crystal & symmetry & system & method & remark & result & observed \\
\hline
HRbS & R3m & neutral native rubidium interstitial, 36-atom host supercell & RS-DDH & - & theoretical max. energy gap near EF 3.784 eV; highest spin magnetic moment among all atomic sites 0.087 μ_B & - \\
GaN4Sc3 & C2/m & - & HSE06 hybrid DFT & - & theoretical max. energy gap near EF 1.642 eV; theoretical energy of the lowest unoccupied state relative to the highest occupied state 1.642 eV & - \\
Be2H3BO5 & P1 & - & r2SCAN+D3(BJ) & - & theoretical max. energy gap near EF 6.222 eV; theoretical energy of the lowest unoccupied state relative to the highest occupied state 6.222 eV & - \\
CrSbSe3 & Pnma & - & HSE06 hybrid DFT & - & theoretical max. energy gap near EF 1.286 eV; theoretical energy of the lowest unoccupied state relative to the highest occupied state 1.286 eV; highest spin magnetic moment among all atomic sites 3.156 μ_B & band gap = 0.7 eV (polycrystal, resistivity against temperature) \\
ilmenite-type GeO3Zn & R-3 & - & HSE06 hybrid DFT & - & theoretical max. energy gap near EF 4.365 eV; theoretical energy of the lowest unoccupied state relative to the highest occupied state 4.365 eV & - \\
Pb4S2SeTe & R-3m & neutral S-on-Se antisite, 32-atom cell & DD-RSH-CAM & - & theoretical max. energy gap near EF 0.682 eV; theoretical energy of the lowest unoccupied state relative to the highest occupied state 0.682 eV & - \\
Fr2TlRhF6 & Fm-3m & - & HSE06 hybrid DFT & - & theoretical max. energy gap near EF 4.423 eV; theoretical energy of the lowest unoccupied state relative to the highest occupied state 4.423 eV & - \\
GaS & R-3m & copper dopant on a gallium site, 1 out of 14 & HSE06+D3(BJ) & - & theoretical max. energy gap near EF 1.255 eV; theoretical energy of the lowest unoccupied state relative to the highest occupied state 0.950 eV & GaS (3-layer polytype, R-3m): band gap = 2.55 eV (film, room-temperature photoluminescence) \\
zircon-type LuO4V & - & - & SCAN0 & - & theoretical max. energy gap near EF 5.610 eV; theoretical energy of the lowest unoccupied state relative to the highest occupied state 5.610 eV & band gap = 3.8 eV (single crystal) \\
Al5InP5Sb & Cm & germanium dopant on a phosphorus site (site 2 of 5), 1 out of 15 & HSE12s & - & theoretical max. energy gap near EF 0.926 eV; theoretical energy of the lowest unoccupied state relative to the highest occupied state 0.000 eV & - \\
AsBa3P & Cmmm & germanium dopant on an arsenic site (4-fold site), 1 out of 6 & HSE06 hybrid DFT & - & theoretical max. energy gap near EF 0.552 eV; theoretical energy of the lowest unoccupied state relative to the highest occupied state 0.552 eV; net μ_spin per cell 1 μ_B; highest spin magnetic moment among all atomic sites 0.540 μ_B & - \\
AgCdInSe3 & Cm & gold dopant on a cadmium site, 1 out of 6 & HLE16 & - & theoretical max. energy gap near EF 0.891 eV; theoretical energy of the lowest unoccupied state relative to the highest occupied state 0.000 eV & - \\
Cd2Hg2SeTe3 & P-4m2 & Zn substituting for Hg, 1 in 8 & CAM-B3LYP & - & theoretical max. energy gap near EF 2.863 eV; theoretical energy of the lowest unoccupied state relative to the highest occupied state 2.863 eV & - \\
GeN8Si4Sn & I-4 & - & GW (G0W0@r2SCAN) & - & theoretical max. energy gap near EF 4.565 eV; theoretical energy of the lowest unoccupied state relative to the highest occupied state 4.565 eV & - \\
AgI2Rb & I-4m2 & tellurium dopant on an iodine site, 1 out of 18 & r2SCAN meta-GGA & - & theoretical max. energy gap near EF 1.873 eV; theoretical energy of the lowest unoccupied state relative to the highest occupied state 0.567 eV & - \\
Ga4MgO8Zn & C2/m & silicon dopant on a gallium site (4-fold site), 1 out of 8 & HSE06 hybrid DFT & - & theoretical max. energy gap near EF 3.154 eV; theoretical energy of the lowest unoccupied state relative to the highest occupied state 0.000 eV & undoped Zn0.5Mg0.5Ga2O4 (alloy, spinel, Fd-3m): optical gap = 4.75 eV (single crystal, pseudo-direct, optical absorption) \\
CdGa2O4 & Ama2 & - & HSE06 hybrid DFT & - & theoretical max. energy gap near EF 2.756 eV; theoretical energy of the lowest unoccupied state relative to the highest occupied state 2.756 eV & CdGa2O4 (Fd-3m): band gap = 3.5 eV (powder, diffuse reflectance) \\
HgSTeZn & I212121 & neutral zinc vacancy, 32-atom host supercell & HSE06 hybrid DFT & - & theoretical max. energy gap near EF 1.386 eV; theoretical energy of the lowest unoccupied state relative to the highest occupied state 1.386 eV & - \\
orthorhombic SiS2 & Ibam & Pb substituting for Si, 6.25% Pb & DD-RSH-CAM & - & theoretical max. energy gap near EF 3.825 eV; theoretical energy of the lowest unoccupied state relative to the highest occupied state 3.825 eV & - \\
Al2In2PSb3 & P-4m2 & neutral antimony antisite on the phosphorus site, 32-atom host supercell & HSE06 hybrid DFT & - & theoretical max. energy gap near EF 1.140 eV; theoretical energy of the lowest unoccupied state relative to the highest occupied state 1.140 eV & - \\
GeO2 & Ama2 & indium dopant on a germanium site, 1 out of 12 & DFT-LDA & - & theoretical max. energy gap near EF 3.453 eV; theoretical energy of the lowest unoccupied state relative to the highest occupied state 0.052 eV & undoped GeO2 (rutile, P42/mnm): band gap = 4.68 eV \\
AuK2Sb & Cmcm & neutral native potassium interstitial, 32-atom host supercell & HSE06 hybrid DFT & doubtful: the moment doesn't fit the electron count, so bands are partly filled on this k-mesh & theoretical max. energy gap near EF 1.415 eV; theoretical energy of the lowest unoccupied state relative to the highest occupied state 0.000 eV; net μ_spin per cell 0.501 μ_B; highest spin magnetic moment among all atomic sites 0.059 μ_B & - \\
BiI6NaTl2 & R3 & bromine dopant on an iodine site (site 1 of 2), 1 out of 18 & DD-RSH-CAM & - & theoretical max. energy gap near EF 3.725 eV; theoretical energy of the lowest unoccupied state relative to the highest occupied state 3.725 eV & - \\
fergusonite LaNbO4 & - & cadmium dopant on a lanthanum site, 1 out of 4 & DFT (PBEsol) & doubtful: the moment doesn't fit the electron count, so bands are partly filled on this k-mesh & theoretical max. energy gap near EF 3.518 eV; theoretical energy of the lowest unoccupied state relative to the highest occupied state 0.000 eV & LaNbO4 (C2/c): optical gap = 4.35 eV (from a fit that allows for excitons, at an unstated temperature, by diffuse reflectance, on a powder) \\
BeCl4Cu2 & I-42m & neutral native copper interstitial, 35-atom host supercell & CAM-B3LYP & doubtful & theoretical max. energy gap near EF 3.880 eV & - \\
Ba3SSe2 & P-3m1 & - & HSE06 hybrid DFT & - & theoretical max. energy gap near EF 2.914 eV; theoretical energy of the lowest unoccupied state relative to the highest occupied state 2.914 eV & - \\
α-O3W & P4/ncc & palladium dopant on a tungsten site, 1 out of 8 & DFT (PBEsol) & doubtful: the cell isn't fully relaxed & theoretical max. energy gap near EF 0.609 eV; theoretical energy of the lowest unoccupied state relative to the highest occupied state 0.000 eV & undoped O3W (P21/c): band gap = 2.6 eV \\
Zr3SSe5 & P3m1 & - & DD-r2SCANH & - & theoretical max. energy gap near EF 1.126 eV; theoretical energy of the lowest unoccupied state relative to the highest occupied state 1.126 eV & - \\
BMg3N3 & P4/mmm & - & PBEsol0 & - & theoretical max. energy gap near EF 1.979 eV; theoretical energy of the lowest unoccupied state relative to the highest occupied state 1.979 eV & - \\
θ-Al2O3 & - & gold dopant on an aluminum site (6-fold site), 1 out of 12 & DD-RSH-CAM & doubtful & theoretical max. energy gap near EF 5.248 eV & undoped Al2O3 (θ, C2/m): band gap = 7.4 eV \\
LaNO2Ti & I212121 & chlorine dopant on an oxygen site (5-fold site), doped with 12.5% chlorine & DFT (PBEsol) & - & theoretical max. energy gap near EF 1.321 eV; theoretical energy of the lowest unoccupied state relative to the highest occupied state 0.000 eV & - \\
BiO6VZn2 & P-1 & phosphorus dopant on an oxygen site (site 1 of 6), 1 out of 24 & DFT-LDA & doubtful & theoretical max. energy gap near EF 1.141 eV & undoped BiO6VZn2 (P-1): band gap = 2.4 eV (powder, diffuse reflectance) \\